First-principles data

| compound | symmetry | system | experiment | method | remark | result |
|---|---|---|---|---|---|---|
| Ba2PtAu | Amm2 | at 6 GPa | - | GGA-PBEsol | - | lowest optical phonon at the zone centre (negative if imaginary) 56.78 cm⁻¹ |
| La3YAs4 | Cmmm | - | - | r²SCAN+rVV10 | - | density of states within about 0.2 eV of the Fermi level 0.047 states/eV per atom |
| BaPtGa<sub>3</sub> | I4mm | - | - | r²SCAN | - | density of states within about 0.2 eV of the Fermi level 0.449 states/eV per atom |
| Cd2HgMgSe4 | Pmm2 | on the lattice of Cd2HgMgS4 | - | GW (G0W0@PBEsol) | - | calculated band gap 1.51 eV |
| Ag4LiI5 | R-3m | - | - | GGA-PBEsol | doubtful | hole mass (harmonic mean over directions) 0.698 m_e |
| thortveitite-type In<sub>2</sub>Si<sub>2</sub>O<sub>7</sub> | - | under uniaxial strain of +1% in the [001] direction | - | SOGGA | - | energy relative to the unstrained cell 0.485 meV/atom; uniaxial stress, positive in tension 1.446 GPa |
| Ga<sub>2</sub>Al<sub>5</sub>As<sub>5</sub>Sb<sub>2</sub> | R3m | - | - | r²SCAN | - | volume 24.5 Å³ per atom |
| YSc<sub>2</sub>AlN<sub>4</sub> | R-3m | pressure: 3 GPa | - | HSE | - | volume 11.2 Å³ per atom |
| TiRhNiCu | Pmmm | constrained to the HfRhNiCu lattice | - | r²SCAN | - | lowest optical phonon at the zone centre (negative if imaginary) 123.5 cm⁻¹ |
| Gd<sub>2</sub>In | P6<sub>3</sub>/mmc | - | - | SevenNet-l3i5 (machine-learned potential) | without LO-TO splitting | top optical phonon 113 cm⁻¹ |
| BaMgPH | P63mc | -3% biaxial strain in the (0001) plane, other dimensions held | - | PBEsol+D3(BJ)+SOC | - | lowest optical phonon at the zone centre (negative if imaginary) 72.29 cm⁻¹ |
| HfNi<sub>5</sub> | Cmmm | - | - | PBEsol+DMFT | - | largest lasting moment of a d shell in the paramagnet 0.150 μB; largest instantaneous moment of a d shell 1.020 μB; mass enhancement of the quasiparticles 1.603 |
| PbSe<sub>2</sub> | I4/mcm | +0.75% (001) biaxial strain | - | GFN1-xTB (tight binding) | - | volume 23.4 Å³ per atom |
| δ-YH<sub>2</sub> | - | - | volume 12.02 Å³/atom (diffraction) | HSE | - | volume 11.7 Å³ per atom |
| VRh | Cmmm | - | - | HSE | - | density of states within about 0.2 eV of the Fermi level 0.228 states/eV per atom; mean Fermi velocity 4.731 10⁵ m/s |
| H<sub>4</sub>PbNCl<sub>3</sub> | R3 | [1-100]–[0001] shear strain: +2.25% | - | WC | - | calculated band gap 2.64 eV |